compound  space group  theory  result  experiment
NaBaBi  No. 216  GGA-PBE  V/N 43.8 Å3/atom  NaBaBi (P-62m): volume = 36.16 Å³/atom (diffraction)
SmBO3  P-1  r²SCAN  formation energy from the elements -3.32 eV atom⁻¹  -
LiSi2BO6  C2  r²SCAN  V/N 10.6 Å3/atom  LiSi2BO6 (P21): volume = 11.12 Å³/atom (diffraction)
Mg2FeRh3S8  No. 160  r²SCAN  V/N 18.3 Å3/atom  -